Simulation summary

cubic aluminum phosphide / DFT-LDA / shear modulus (Hill average): 47.00 GPa / Young's modulus (Hill average): 120.0 GPa / elastic constant C11: 131.7 GPa / elastic constant C12: 68.59 GPa / elastic constant C44: 61.38 GPa
sphalerite (zinc sulfide), -1% biaxial strain in the (001) plane / GGA-PBEsol / shear modulus (Hill average): 34.41 GPa / Young's modulus (Hill average): 90.68 GPa / energy relative to the unstrained cell: 1.489 meV/atom / Poisson's ratio (Hill average): 0.318 / longitudinal speed of sound in a polycrystal: 5.498 km/s; vs lab value: unstrained ZnS (F-43m): Young's modulus 74.5 GPa (Cleartran grade), Poisson's ratio 0.318 (isotropic average of measured elastic constants), longitudinal speed of sound 5.398 km/s (295 K, Voigt-Reuss-Hill average of measured elastic constants); unstrained ZnS (cubic, F-43m): shear modulus 33 GPa (polycrystal, 293 K)
K3AuO in Pm-3m, -1% biaxial strain in the (001) plane / GGA-PBEsol / shear modulus (Hill average): 13.14 GPa / Young's modulus (Hill average): 33.06 GPa / energy relative to the unstrained cell: 0.994 meV/atom / mean in-plane stress, positive in tension: -0.552 GPa / Poisson's ratio (Hill average): 0.259
monoclinic ordered CdSe$_{0.5}$S$_{0.5}$ in Cm / PET-OMAD-S (machine-learned potential) / shear modulus (Hill average): 15.49 GPa / Young's modulus (Hill average): 42.49 GPa / highest zone-centre vibration of the computed cell: 272.9 cm⁻¹ / energy of mixing from CdSe and CdS in the P63mc structure: 5.434 meV/atom / Poisson's ratio (Hill average): 0.372 / longitudinal speed of sound in a polycrystal: 3.790 km/s
tetragonal tantalum diarsenide in I4/mmm / PET-OMAD-S (machine-learned potential) / shear modulus (Hill average): 84.14 GPa / Young's modulus (Hill average): 211.3 GPa / elastic constant C11: 236.2 GPa / elastic constant C12: 117.8 GPa / elastic constant C13: 77.71 GPa / elastic constant C33: 279.2 GPa
vacancy-ordered double perovskite cesium hafnium iodide / PET-MAD-S 1.6 (machine-learned potential) / shear modulus (Hill average): 5.48 GPa / Young's modulus (Hill average): 14.01 GPa / elastic constant C11: 15.67 GPa / elastic constant C12: 7.98 GPa / elastic constant C44: 6.95 GPa / Poisson's ratio (Hill average): 0.279
tetragonal KNa$_{3}$Mg$_{4}$Sb$_{4}$ in I4mm / GGA-PBEsol / shear modulus (Hill average): 14.71 GPa / Young's modulus (Hill average): 37.47 GPa / highest zone-centre vibration of the computed cell: 285.1 cm⁻¹ / energy of mixing from NaMgSb and KMgSb in the P4/nmm structure: 9.313 meV/atom / Poisson's ratio (Hill average): 0.274 / longitudinal speed of sound in a polycrystal: 3.729 km/s
tetragonal HgZn$_{2}$Te$_{3}$ in I$\bar{4}$m2 / PET-OMat-S (machine-learned potential) / shear modulus (Hill average): 18.41 GPa / Young's modulus (Hill average): 47.71 GPa / elastic constant C11: 67.92 GPa / elastic constant C12: 17.45 GPa / elastic constant C13: 31.66 GPa / elastic constant C33: 53.48 GPa
tetragonal KLiS in P4/nmm / PET-OMAD-S (machine-learned potential) / shear modulus (Hill average): 18.11 GPa / Young's modulus (Hill average): 44.96 GPa / elastic constant C11: 55.12 GPa / elastic constant C12: 14.15 GPa / elastic constant C13: 19.63 GPa / elastic constant C33: 44.39 GPa
chalcopyrite AgInS2 in I-42d / GGA-PBEsol / shear modulus (Hill average): 16.28 GPa / Young's modulus (Hill average): 44.97 GPa / elastic constant C11: 75.53 GPa / elastic constant C12: 57.24 GPa / elastic constant C13: 56.80 GPa
ilmenite-type MgSnO3 in R-3 / PET-OMAD-S (machine-learned potential) / shear modulus (Hill average): 76.19 GPa / Young's modulus (Hill average): 195.2 GPa / elastic constant C11: 282.8 GPa / elastic constant C12: 122.3 GPa / elastic constant C13: 83.07 GPa / elastic constant C33: 215.4 GPa
LiIrGa2 in Fm-3m / PET-OMAD-S (machine-learned potential) / shear modulus (Hill average): 33.90 GPa / Young's modulus (Hill average): 93.43 GPa / elastic constant C11: 137.6 GPa / elastic constant C12: 122.8 GPa / elastic constant C44: 81.02 GPa / Poisson's ratio (Hill average): 0.378
rhombohedral KYO$_{2}$ in R$\bar{3}$m / DFT-LDA / shear modulus (Hill average): 59.49 GPa / Young's modulus (Hill average): 148.6 GPa / elastic constant C11: 220.6 GPa / elastic constant C12: 62.52 GPa / elastic constant C13: 44.12 GPa
CuPt-type In$_{0.5}$Ga$_{0.5}$P / PET-OMAD-S (machine-learned potential) / shear modulus (Hill average): 33.94 GPa / Young's modulus (Hill average): 87.67 GPa / elastic constant C11: 119.9 GPa / elastic constant C12: 46.47 GPa / elastic constant C13: 40.24 GPa / elastic constant C33: 137.5 GPa
B1 magnesium selenide, +1.8% shear strain between [110] and [001] / GGA-PBEsol / shear modulus (Hill average): 44.34 GPa / Young's modulus (Hill average): 108.4 GPa / energy relative to the unstrained cell: 0.880 meV/atom / shear stress: 0.773 GPa / Poisson's ratio (Hill average): 0.222
tetragonal TiHfCN in P4/mmm / PET-OMat-S (machine-learned potential) / shear modulus (Hill average): 173.7 GPa / Young's modulus (Hill average): 421.8 GPa / elastic constant C11: 493.4 GPa / elastic constant C12: 167.6 GPa / elastic constant C13: 106.5 GPa / elastic constant C33: 470.1 GPa
tetragonal niobium phosphide in I4$_{1}$md / PET-OMAD-S (machine-learned potential) / shear modulus (Hill average): 93.24 GPa / Young's modulus (Hill average): 237.9 GPa / elastic constant C11: 290.2 GPa / elastic constant C12: 153.2 GPa / elastic constant C13: 121.1 GPa / elastic constant C33: 237.2 GPa; vs lab value: C11 350 GPa (tetragonal non-centrosymmetric, single crystal, 77 K, ultrasound pulse-echo), C33 270 GPa (tetragonal non-centrosymmetric, single crystal, 77 K, ultrasound pulse-echo)
cubic AlB$_{3}$P$_{4}$ in P$\bar{4}$3m / GGA-PBEsol / shear modulus (Hill average): 101.8 GPa / Young's modulus (Hill average): 244.5 GPa / highest zone-centre vibration of the computed cell: 698.0 cm⁻¹ / energy of mixing from BP and AlP in the F-43m structure: 258.6 meV/atom / Poisson's ratio (Hill average): 0.201 / Vickers hardness (empirical estimate): 15.37 GPa
trigonal ordered GaAs$_{0.75}$Sb$_{0.25}$ in P3m1 / GGA-PBEsol / shear modulus (Hill average): 37.21 GPa / Young's modulus (Hill average): 93.35 GPa / elastic constant C11: 116.1 GPa / elastic constant C12: 42.56 GPa / elastic constant C13: 27.95 GPa / elastic constant C33: 141.2 GPa
tetragonal KMgP in P4/nmm / GGA-PBEsol / shear modulus (Hill average): 21.59 GPa / Young's modulus (Hill average): 52.99 GPa / elastic constant C11: 78.44 GPa / elastic constant C12: 8.92 GPa / elastic constant C13: 18.62 GPa / elastic constant C33: 46.67 GPa
tetragonal ordered Al$_{0.5}$Ga$_{0.5}$Sb in P$\bar{4}$m2 / GGA-PBEsol / shear modulus (Hill average): 29.97 GPa / Young's modulus (Hill average): 75.69 GPa / highest zone-centre vibration of the computed cell: 325.8 cm⁻¹ / energy of mixing from GaSb and AlSb in the F-43m structure: 4.145 meV/atom / Poisson's ratio (Hill average): 0.263 / longitudinal speed of sound in a polycrystal: 4.369 km/s
beta-mercury sulfide / GGA-PBEsol / shear modulus (Hill average): 15.85 GPa / Young's modulus (Hill average): 43.72 GPa / elastic constant C11: 71.36 GPa / elastic constant C12: 54.69 GPa / elastic constant C44: 24.34 GPa / Poisson's ratio (Hill average): 0.379; vs lab value: C11 81.3 GPa (cubic), C12 62.2 GPa (β, 300 K), C44 26.4 GPa (β, 300 K)
cubic Mo$_{3}$Al in Pm$\bar{3}$m / PET-OMat-S (machine-learned potential) / shear modulus (Hill average): 45.03 GPa / Young's modulus (Hill average): 125.9 GPa / elastic constant C11: 227.8 GPa / elastic constant C12: 192.8 GPa / elastic constant C44: 83.01 GPa / Poisson's ratio (Hill average): 0.397
AlB2-type lutetium diboride in P6/mmm / PET-OMAD-S (machine-learned potential) / shear modulus (Hill average): 135.2 GPa / Young's modulus (Hill average): 323.6 GPa / elastic constant C11: 406.8 GPa / elastic constant C12: 51.60 GPa / elastic constant C13: 122.9 GPa / elastic constant C33: 224.5 GPa
rock-salt yttrium monosulfide, at 1.5 GPa / PET-OMAD-S (machine-learned potential) / shear modulus (Hill average): 42.42 GPa / Young's modulus (Hill average): 112.0 GPa / elastic constant C11: 263.3 GPa / elastic constant C12: 23.87 GPa / elastic constant C44: 17.44 GPa / Poisson's ratio (Hill average): 0.320; vs lab value: YS (Fm-3m) at ambient pressure: shear modulus 48.88 GPa (single crystal, isotropic average of ultrasonic single-crystal elastic constants), Young's modulus 125.5 GPa (single crystal, isotropic average of ultrasonic single-crystal elastic constants), C11 250 GPa, C12 20 GPa, C44 30 GPa; YS (NaCl type, Fm-3m) at ambient pressure: Poisson's ratio 0.284 (polycrystal)
tetragonal ordered Sn$_{0.375}$Si$_{0.625}$ in P$\bar{4}$m2 / GGA-PBEsol / shear modulus (Hill average): 41.17 GPa / Young's modulus (Hill average): 102.7 GPa / elastic constant C11: 127.9 GPa / elastic constant C12: 28.65 GPa / elastic constant C13: 47.61 GPa / elastic constant C33: 107.3 GPa
cubic Ru$_{3}$Ir in Pm$\bar{3}$m / PET-OMAD-S (machine-learned potential) / shear modulus (Hill average): 234.6 GPa / Young's modulus (Hill average): 568.9 GPa / highest zone-centre vibration of the computed cell: 177.0 cm⁻¹ / energy of mixing from Ir and Ru in the Fm-3m structure: -47.81 meV/atom / Poisson's ratio (Hill average): 0.212 / longitudinal speed of sound in a polycrystal: 6.499 km/s
rhombohedral AlBP$_{2}$ in R3m / GGA-PBEsol / shear modulus (Hill average): 72.19 GPa / Young's modulus (Hill average): 177.2 GPa / elastic constant C11: 198.2 GPa / elastic constant C12: 48.23 GPa / elastic constant C13: 52.94 GPa
WVC2 in P-4m2 / MACE-MPA-0 (machine-learned potential) / shear modulus (Hill average): 27.86 GPa / Young's modulus (Hill average): 79.63 GPa / elastic constant C11: 246.4 GPa / elastic constant C12: 164.2 GPa / elastic constant C13: 161.4 GPa / elastic constant C33: 222.6 GPa
cristobalite-type BAsO4 in I-4 / GGA-PBEsol / shear modulus (Hill average): 40.97 GPa / Young's modulus (Hill average): 97.40 GPa / elastic constant C11: 113.2 GPa / elastic constant C12: -11.90 GPa / elastic constant C13: 44.60 GPa
pyrite-type RuS2 in Pa-3 / GGA-PBEsol / shear modulus (Hill average): 132.4 GPa / Young's modulus (Hill average): 324.6 GPa / elastic constant C11: 448.3 GPa / elastic constant C12: 71.66 GPa / elastic constant C44: 104.3 GPa
cubic LiHgP in F$\bar{4}$3m / GGA-PBEsol / shear modulus (Hill average): 35.33 GPa / Young's modulus (Hill average): 88.76 GPa / elastic constant C11: 98.93 GPa / elastic constant C12: 41.52 GPa / elastic constant C44: 40.60 GPa / Poisson's ratio (Hill average): 0.256